| Compound | Symmetry | Case | Functional | Remark | Result | expt. |
|---|---|---|---|---|---|---|
| C<sub>14</sub>H<sub>24</sub>Si<sub>2</sub> | C2/m | - | rVV10 | - | V/N 9.5 A^3/atom | volume 10.27 Å³/atom (173 K, diffraction) |
| KZn2F5 | Immm | - | r²SCAN | - | ΔE<sub>f</sub> -2.66 eV atom⁻¹ | - |
| HfAg<sub>5</sub> | P4/mmm | - | LDA | doubtful | k at 589 nm 4.082 | - |
| Ba<sub>2</sub>SBr<sub>2</sub> | R-3m | keeping the Pb<sub>2</sub>SBr<sub>2</sub> lattice | evGW0@r²SCAN | - | computed band gap 4.76 eV | - |
| Fe<sub>2</sub>ZrGa<sub>2</sub> | I4/mmm | - | PBEsol | - | mass density 7.628 g/cm3; mean nearest-neighbour distance 2.499 Å; cell length a 3.666 Å; average distance from the Ga site to its 5 nearest neighbors 2.411 Å | - |
| HfZn<sub>3</sub>Ga<sub>3</sub> | R-3m | (0001) in-plane biaxial strain of -1% | r²SCAN+SOC | - | computed band gap 0.00 eV | - |
| Ga<sub>4</sub>NP<sub>2</sub>Sb | P3m1 | - | PET-OMat-S (machine-learned potential) | - | ΔE<sub>f</sub> -0.11 eV atom⁻¹ | - |
| zinc chloride | - | two-dimensional structure, strained +1.5% along both in-plane axes | r²SCAN | - | ΔE vs. the undeformed cell 1.708 meV per atom; mean normal membrane stress (tension positive) 0.949 N/m | - |
| ZnGa<sub>2</sub>SSe<sub>3</sub> | P1 | - | HSE06 | - | computed minimum vertical band gap 2.689 eV; harmonic mean of the directional hole effective masses 0.395 m0 | - |
| WMo<sub>2</sub>TiSe<sub>8</sub> | P3m1 | uniaxial strain ∥ [11-20]: +3.6%, transverse dimensions constant | r²SCAN | - | mean density of states in a window of roughly ±0.4 eV centred on E<sub>F</sub> 0.152 states/eV per atom | - |
| copper gallium oxide | Pna2<sub>1</sub> | uniaxial [001] strain of -1.6% | r²SCAN | - | longest O bond length in the first coordination shell 2.214 Å; average lateral strain 0.702 % | - |
| CsRbH<sub>2</sub> | P4/mmm | - | PBEsol | - | effective mass of electrons 0.38 m0 | - |
| VInF<sub>3</sub> | Pm-3m | - | r²SCAN+rVV10 | - | effective mass of electrons 0.41 m0 | - |
| La<sub>9</sub>Mn<sub>2</sub>Sn<sub>3</sub> | P-3m1 | - | PET-OMat-S (machine-learned potential) | without LO-TO splitting | highest Γ-point phonon frequency 170 cm-1 | - |
| Tl<sub>3</sub>MnCl<sub>5</sub> | I4/mcm | - | HISS | - | elastic-constant Debye temperature T<sub>D</sub> 131.1 K | - |
| MnFe<sub>2</sub>CoNi | Fmm2 | uniaxial [010] strain of -1% | PET-OMat-S (machine-learned potential) | - | ΔE vs. the undeformed cell 0.323 meV per atom; uniaxial stress σ (positive in tension) -0.896 GPa | - |